1. double perovskite Sr2InReO6: r2SCAN site magnetic moment (max.) 0.91 Bohr magnetons, saturation magnetization 0.18 T, magnetic energy difference ΔE = E_other − E_FM (lowest-energy other order) 8 meV per magnetic atom
2. K2FeF5 in Pnma: r²SCAN+U site magnetic moment (max.) 4.02 Bohr magnetons, saturation magnetization 0.00 T, magnetic energy difference ΔE = E_other − E_FM (lowest-energy other order) -36 meV per magnetic atom; vs measured: K2FeF5 (Pna21): ordered moment 3 μB (for Fe, extrapolated to 0 K)
3. Rb2FeO2 in I4/mmm, no. 139: r2SCAN (remark: the magnetic order is undecided) site magnetic moment (max.) 2.95 Bohr magnetons, saturation magnetization 0.00 T, absolute value of the spin polarization at E_F 0.0 %, magnetic energy difference ΔE = E_other − E_FM (lowest-energy other order) -4 meV per magnetic atom
4. EuPdIn4 in Cmcm, no. 63: r2SCAN site magnetic moment (max.) 6.85 Bohr magnetons, saturation magnetization 0.00 T, absolute value of the spin polarization at E_F 0.0 %, magnetic energy difference ΔE = E_other − E_FM (lowest-energy other order) -9 meV per magnetic atom
5. yavapaiite-type BaMo(PO4)2: r2SCAN site magnetic moment (max.) 1.06 Bohr magnetons; vs measured: ordered moment 1.42 μB (monoclinic yavapaiite-type, for Mo, 1.5 K, neutron powder diffraction)
6. Cu4Co5O9 in P1: r²SCAN+U (remark: the magnetic order is undecided) site magnetic moment (max.) 0.85 Bohr magnetons
7. alpha-sodium ferrite in R-3m, no. 166: r²SCAN+U site magnetic moment (max.) 4.03 Bohr magnetons, saturation magnetization 0.00 T, magnetic energy difference ΔE = E_other − E_FM (lowest-energy other order) -1.2 meV per magnetic atom; vs measured: saturation moment per atom 1.25 μB (in a saturating field, pulsed-field magnetization to 25 T); NaFeO2 (β, Pna21): ordered moment 4.2 μB (for Fe, 290 K)
8. Mn2Au in P6_222, no. 180: PBE site magnetic moment (max.) 3.52 Bohr magnetons, saturation magnetization 0.00 T, absolute value of the spin polarization at E_F 0.0 %, magnetic energy difference ΔE = E_other − E_FM (lowest-energy other order) -315 meV per magnetic atom; vs measured: Mn2Au (I4/mmm): ordered moment 4 μB (for Mn, roughly, by neutron diffraction, on a powder)
9. MnSn2O6 in P42/mnm: r²SCAN+U site magnetic moment (max.) 2.66 Bohr magnetons, saturation magnetization 0.35 T, magnetic energy difference ΔE = E_other − E_FM (lowest-energy other order) 3 meV per magnetic atom
10. LuY2H4 in R-3m, no. 166: r2SCAN site magnetic moment (max.) 0.05 Bohr magnetons, saturation magnetization 0.05 T, absolute value of the spin polarization at E_F 10 %, magnetic energy difference ΔE = E_other − E_FM (lowest-energy other order) 10 meV per magnetic atom
11. GdFe2Si2 in I4/mmm, no. 139: r2SCAN site magnetic moment (max.) 7.08 Bohr magnetons, saturation magnetization 1.79 T, absolute value of the spin polarization at E_F 21 %, magnetic energy difference ΔE = E_other − E_FM (lowest-energy other order) 11 meV per magnetic atom
12. Co2CuGe2 in Pmma, no. 51: r2SCAN site magnetic moment (max.) 0.76 Bohr magnetons, saturation magnetization 0.16 T, absolute value of the spin polarization at E_F 0.0 %, magnetic energy difference ΔE = E_other − E_FM (lowest-energy other order) 8 meV per magnetic atom
13. RaVO3 in P6_3/mmc, no. 194: r²SCAN+U site magnetic moment (max.) 0.55 Bohr magnetons, saturation magnetization 0.00 T, magnetic energy difference ΔE = E_other − E_FM (lowest-energy other order) -85 meV per magnetic atom
14. NaRu(PO4)2 in C2/m, no. 12: r2SCAN site magnetic moment (max.) 1.46 Bohr magnetons, saturation magnetization 0.00 T, magnetic energy difference ΔE = E_other − E_FM (lowest-energy other order) -59 meV per magnetic atom
15. Li5Tl in F-43m, no. 216: r2SCAN site magnetic moment (max.) 0.12 Bohr magnetons, saturation magnetization 0.03 T, absolute value of the spin polarization at E_F 54 %, magnetic energy difference ΔE = E_other − E_FM (lowest-energy other order) 16.4 meV per magnetic atom
16. Sr7Fe2O10 in I4/mmm, no. 139: r²SCAN+U site magnetic moment (max.) 3.73 Bohr magnetons, saturation magnetization 0.00 T, magnetic energy difference ΔE = E_other − E_FM (lowest-energy other order) -248 meV per magnetic atom
17. RbCrZrF7 in Amm2: r²SCAN+U site magnetic moment (max.) 3.21 Bohr magnetons, saturation magnetization 0.00 T, magnetic energy difference ΔE = E_other − E_FM (lowest-energy other order) -8 meV per magnetic atom
18. GdWNiB6 in Imm2, no. 44: r2SCAN site magnetic moment (max.) 6.99 Bohr magnetons, saturation magnetization 0.00 T, absolute value of the spin polarization at E_F 0.0 %, magnetic energy difference ΔE = E_other − E_FM (lowest-energy other order) -9 meV per magnetic atom
19. Bi2MnGaO6 in Cm, no. 8: r²SCAN+rVV10 site magnetic moment (max.) 3.21 Bohr magnetons, saturation magnetization 0.36 T, magnetic energy difference ΔE = E_other − E_FM (lowest-energy other order) 11 meV per magnetic atom
20. TiH3 (titanium trihydride) in Fm-3m, no. 225: r2SCAN site magnetic moment (max.) 0.34 Bohr magnetons, saturation magnetization 0.27 T, absolute value of the spin polarization at E_F 11 %, magnetic energy difference ΔE = E_other − E_FM (lowest-energy other order) 6 meV per magnetic atom
21. W2Mn4BeB2 in I4/mcm: r2SCAN site magnetic moment (max.) 2.75 Bohr magnetons, saturation magnetization 0.00 T, absolute value of the spin polarization at E_F 0.0 %, magnetic energy difference ΔE = E_other − E_FM (lowest-energy other order) -127.5 meV per magnetic atom
22. Ti2Fe4Zn in P6/mmm, no. 191: r2SCAN site magnetic moment (max.) 2.74 Bohr magnetons, saturation magnetization 0.78 T, absolute value of the spin polarization at E_F 32 %
23. CuNiF6 in P-1, no. 2: r2SCAN (remark: the magnetic order is undecided) site magnetic moment (max.) 1.05 Bohr magnetons, saturation magnetization 0.13 T, absolute value of the spin polarization at E_F 100 %, magnetic energy difference ΔE = E_other − E_FM (lowest-energy other order) -100 meV per magnetic atom
24. SrCa2FeTe4Cl in I4/mcm, no. 140: PBE site magnetic moment (max.) 3.30 Bohr magnetons, saturation magnetization 0.00 T, magnetic energy difference ΔE = E_other − E_FM (lowest-energy other order) -91 meV per magnetic atom